At the DFT (r2SCAN) level, Hf4CoP in P4/mcc, No. 124 shows a cell parameter a of 6.293 Å, a unit cell dimension c of 5.369 Å, a mass per unit volume of 12.56 g/cm³, a ⟨dNN⟩ of 2.667 Å, a shortest Hf nearest-neighbour distance of 2.664 Å and a first-shell Hf bond distance (max.) of 3.435 Å. At the HSE06+D3 level, C2N2 in Pbca, No. 61 ((001) in-plane biaxial strain of +2%) shows a cell parameter a of 6.266 Å, a b of 7.313 Å, a unit cell dimension c of 6.241 Å, a mass per unit volume of 1.209 g/cm³, a ⟨dNN⟩ of 1.153 Å and a shortest N nearest-neighbour distance of 1.153 Å. According to DFT-PBEsol, MnFe2PtNi2 in P4mm, No. 99 ((001) in-plane biaxial strain of +1%) (remark: doubtful) has a cell parameter a of 2.643 Å, a unit cell dimension c of 10.35 Å, a mass per unit volume of 11.01 g/cm³, a ⟨dNN⟩ of 2.509 Å, a shortest Pt nearest-neighbour distance of 2.643 Å and a first-shell Pt bond distance (max.) of 2.686 Å. At the DFT (r2SCAN) level, Cd5HgO6 in C2/m, No. 12 ((001) in-plane biaxial strain of +0.8%) shows a cell parameter a of 5.874 Å, a b of 10.15 Å, a unit cell dimension c of 5.785 Å, a mass per unit volume of 8.798 g/cm³, a ⟨dNN⟩ of 2.346 Å and a shortest Cd nearest-neighbour distance of 2.313 Å. At the HSE06+D3 level, C3H5NS2 in P-1, No. 2 (3 GPa) shows a cell parameter a of 5.149 Å, a b of 6.106 Å, a unit cell dimension c of 7.273 Å, a mass per unit volume of 1.859 g/cm³, a ⟨dNN⟩ of 1.208 Å and a shortest S nearest-neighbour distance of 1.662 Å. Experiment gives C3H5NS2 (P-1) a = 5.484, b = 6.5, c = 7.676 Å (single crystal, 150 K, single-crystal diffraction, on the paper's own axes). At the DFT (r2SCAN) level, brookite (TiO2) (uniaxial strain ∥ [100]: -0.75%) shows a cell parameter a of 5.111 Å, a b of 9.225 Å, a unit cell dimension c of 5.469 Å, a mass per unit volume of 4.114 g/cm³, a ⟨dNN⟩ of 1.887 Å and a shortest O nearest-neighbour distance of 1.870 Å. Measurements on TiO2 (Pbca) find a = 5.145, b = 9.184, c = 5.447 Å (diffraction, on the paper's own axes). Measurements on unstrained TiO2 (brookite, Pbca) find a density of 4.123 g/cm³ (from unit cell). According to DFT (r2SCAN), Ta5WMn4 in P4/mmm, No. 123 (6 GPa) has a cell parameter a of 3.057 Å, a unit cell dimension c of 15.39 Å, a mass per unit volume of 15.10 g/cm³, a ⟨dNN⟩ of 2.644 Å, a shortest Mn nearest-neighbour distance of 2.632 Å and a first-shell Mn bond distance (max.) of 2.639 Å. According to DFT-PBEsol, Ir5Pd in Pm (at 4 GPa) (remark: doubtful: a label or description may not fit the structure that was computed) has a cell parameter a of 2.713 Å, a b of 4.414 Å and a unit cell dimension c of 7.161 Å. According to hybrid DFT (HSE06), Ba3SSe2 in P-3m1, No. 164 ((11-20) in-plane biaxial strain of -1%) has a cell parameter a of 4.607 Å, a unit cell dimension c of 11.24 Å, a mass per unit volume of 4.795 g/cm³, a ⟨dNN⟩ of 3.232 Å, a shortest Se nearest-neighbour distance of 3.269 Å and a first-shell Se bond distance (max.) of 3.296 Å. According to hybrid DFT (HSE06), KTlI2 in R-3m, No. 166 (8 GPa) has a cell parameter a of 4.297 Å, a unit cell dimension c of 24.89 Å, a mass per unit volume of 6.226 g/cm³, a ⟨dNN⟩ of 3.220 Å, a shortest K nearest-neighbour distance of 3.207 Å and a first-shell K bond distance (max.) of 3.207 Å. According to DFT-PBEsol, NiPt in Pmma, No. 51 (9 GPa) has a cell parameter a of 4.257 Å, a b of 2.652 Å, a unit cell dimension c of 4.402 Å, a mass per unit volume of 16.96 g/cm³ and a ⟨dNN⟩ of 2.537 Å. At the DFT (r2SCAN) level, TiSn3S6Se2 in C2, No. 5 ((100) in-plane biaxial strain of +1.6%) shows a cell parameter a of 12.56 Å, a b of 7.512 Å, a unit cell dimension c of 7.509 Å, a mass per unit volume of 4.321 g/cm³, a ⟨dNN⟩ of 2.521 Å and a shortest S nearest-neighbour distance of 2.400 Å. At the hybrid DFT (HSE06) level, Li2CrCl4 in C2/m shows a cell parameter a of 7.470 Å, a b of 10.07 Å, a unit cell dimension c of 3.755 Å, a mass per unit volume of 2.449 g/cm³, a ⟨dNN⟩ of 2.433 Å and a β angle of the conventional unit cell of 94.17 °. At the DFT (r2SCAN) level, MgTi2C in R3m shows a cell parameter a of 3.094 Å, a unit cell dimension c of 22.39 Å, a mass per unit volume of 3.544 g/cm³ and a ⟨dNN⟩ of 2.354 Å. At the DFT (r2SCAN) level, SrCuSe2 in Cmcm, No. 63 ((001) in-plane biaxial strain of -1.2%) shows a cell parameter a of 4.235 Å, a b of 20.20 Å, a unit cell dimension c of 4.820 Å, a mass per unit volume of 4.980 g/cm³, a ⟨dNN⟩ of 2.514 Å and a shortest Cu nearest-neighbour distance of 2.319 Å. According to hybrid DFT (HSE06), Al7PAs2Sb4 in R3m, No. 160 (6 GPa) has a cell parameter a of 4.078 Å, a unit cell dimension c of 70.31 Å, a mass per unit volume of 4.215 g/cm³, a ⟨dNN⟩ of 2.461 Å, a shortest Al nearest-neighbour distance of 2.322 Å and a first-shell Al bond distance (max.) of 2.595 Å. According to DFT (r2SCAN), Ca2IrZnC in P4/mmm, No. 123 (10 GPa) has a cell parameter a of 4.850 Å, a unit cell dimension c of 3.794 Å, a mass per unit volume of 6.506 g/cm³, a ⟨dNN⟩ of 2.345 Å, a shortest Ir nearest-neighbour distance of 1.897 Å and a first-shell Ir bond distance (max.) of 1.897 Å. According to hybrid DFT (HSE06), RaPtCl6 in R-3m, No. 166 ((0001) in-plane biaxial strain of +1.5%) has a cell parameter a of 9.845 Å, a unit cell dimension c of 8.091 Å, a mass per unit volume of 4.649 g/cm³, a ⟨dNN⟩ of 2.439 Å, a shortest Pt nearest-neighbour distance of 2.321 Å and a first-shell Pt bond distance (max.) of 2.321 Å. At the hybrid DFT (HSE06) level, La4N2O3 in C2/m, No. 12 ((001) in-plane biaxial strain of +2.4%) shows a cell parameter a of 12.47 Å, a b of 3.771 Å, a unit cell dimension c of 9.294 Å, a mass per unit volume of 5.919 g/cm³, a ⟨dNN⟩ of 2.410 Å and a shortest N nearest-neighbour distance of 2.330 Å. According to DFT (r2SCAN), La3Ni2S6 in I4/mmm, No. 139 ((001) in-plane biaxial strain of -1.2%) has a cell parameter a of 4.583 Å, a unit cell dimension c of 22.62 Å, a mass per unit volume of 5.078 g/cm³, a ⟨dNN⟩ of 2.547 Å, a shortest Ni nearest-neighbour distance of 2.321 Å and a first-shell Ni bond distance (max.) of 2.321 Å. According to DFT (r2SCAN), RbPtO6I in P312, No. 149 has a cell parameter a of 5.193 Å, a unit cell dimension c of 6.393 Å, a mass per unit volume of 5.600 g/cm³ and a ⟨dNN⟩ of 2.026 Å. According to DFT (r2SCAN), Sr2MnO3 in C2/c, No. 15 ((001) in-plane biaxial strain of +2%) (remark: not the ground state) has a cell parameter a of 5.762 Å, a b of 11.31 Å, a unit cell dimension c of 11.81 Å, a mass per unit volume of 4.807 g/cm³, a ⟨dNN⟩ of 2.175 Å and a shortest Sr nearest-neighbour distance of 2.456 Å. At the DFT (r2SCAN) level, Zr2Pt2GaAl in P-6m2, No. 187 shows a cell parameter a of 4.476 Å, a unit cell dimension c of 5.947 Å, a mass per unit volume of 10.77 g/cm³, a ⟨dNN⟩ of 2.706 Å, a shortest Zr nearest-neighbour distance of 2.949 Å and a first-shell Zr bond distance (max.) of 2.998 Å. According to DFT (r2SCAN), AuCu3 in I4/mmm, No. 139 (uniaxial strain ∥ [001]: +1.5%) has a cell parameter a of 3.720 Å, a unit cell dimension c of 7.581 Å, a mass per unit volume of 12.27 g/cm³, a ⟨dNN⟩ of 2.630 Å, a shortest Cu nearest-neighbour distance of 2.630 Å and a first-shell Cu bond distance (max.) of 2.655 Å. At the DFT (r2SCAN) level, CoGa2O6 in Pnnm, No. 58 (nonmagnetic calculation) shows a cell parameter a of 4.319 Å, a b of 4.935 Å, a unit cell dimension c of 8.353 Å, a mass per unit volume of 5.492 g/cm³ and a ⟨dNN⟩ of 1.849 Å. At the hybrid DFT (HSE06) level, a nanosheet of NbSe2Cl2 shows a cell parameter a of 6.374 Å, a b of 11.39 Å, a ⟨dNN⟩ of 2.463 Å, an out-of-plane distance between the outermost atoms of 4.330 Å, a shortest Nb nearest-neighbour distance of 2.594 Å and a first-shell Nb bond distance (max.) of 2.933 Å. According to hybrid DFT (HSE06), Pb3Mg2Se5 in R-3m, No. 166 ((11-20) in-plane biaxial strain of +2%) has a cell parameter a of 4.190 Å, a unit cell dimension c of 52.76 Å, a mass per unit volume of 6.740 g/cm³, a ⟨dNN⟩ of 2.922 Å, a shortest Se nearest-neighbour distance of 2.786 Å and a first-shell Se bond distance (max.) of 3.096 Å. According to DFT (r2SCAN), Pb3Zn2STe4 in R3m has a cell parameter a of 4.323 Å, a unit cell dimension c of 57.75 Å, a mass per unit volume of 6.901 g/cm³, a ⟨dNN⟩ of 2.830 Å, a shortest Zn nearest-neighbour distance of 2.628 Å and a first-shell Zn bond distance (max.) of 3.523 Å. According to hybrid DFT (HSE06), chalcopyrite ZnSnAs2 ((001) in-plane biaxial strain of -1.5%) has a cell parameter a of 5.791 Å, a unit cell dimension c of 11.95 Å, a mass per unit volume of 5.534 g/cm³, a ⟨dNN⟩ of 2.502 Å, a shortest As nearest-neighbour distance of 2.467 Å and a first-shell As bond distance (max.) of 2.606 Å. Experimentally, unstrained ZnSnAs2 (I-42d) has a = 5.851, c = 11.703 Å (experimental value quoted from earlier work) and a density of 5.53 g/cm³ (298 K, pycnometry). At the HSE06+D3 level, C6N12O16 in P21/c (at 3 GPa) shows a cell parameter a of 9.215 Å, a b of 9.061 Å, a unit cell dimension c of 8.684 Å, a mass per unit volume of 2.315 g/cm³, a ⟨dNN⟩ of 1.246 Å and a shortest N nearest-neighbour distance of 1.199 Å. When C6N12O16 (P21/c) is measured, a = 9.667, b = 9.63, c = 9.056 Å (single crystal, 298 K, single-crystal X-ray diffraction, on the paper's own axes). According to DFT-PBEsol, CrNiSi in Pnma, No. 62 (spin spiral with a rotation angle of 90°) has a cell parameter a of 5.683 Å, a b of 3.532 Å, a unit cell dimension c of 6.833 Å, a mass per unit volume of 6.719 g/cm³ and a ⟨dNN⟩ of 2.294 Å. When CrNiSi (Pnma) is measured, a = 5.667, b = 3.613, c = 6.887 Å (powder, Guinier X-ray diffraction, on the paper's own axes). According to DFT (r2SCAN), beta-Al2TiO5 in Cmcm (-2.4% biaxial strain in the (001) plane) has a cell parameter a of 3.509 Å, a b of 9.124 Å, a unit cell dimension c of 9.873 Å, a mass per unit volume of 3.821 g/cm³, a ⟨dNN⟩ of 1.819 Å and a shortest O nearest-neighbour distance of 1.798 Å. Experimentally, Al2TiO5 (orthorhombic pseudobrookite type, Cmcm) has a = 3.593, b = 9.431, c = 9.637 Å (powder, 300 K, Cmcm setting, time-of-flight neutron diffraction, on the paper's own axes). Experimentally, unstrained Al2TiO5 (Cmcm) has a density of 3.68 g/cm³ (theoretical full density).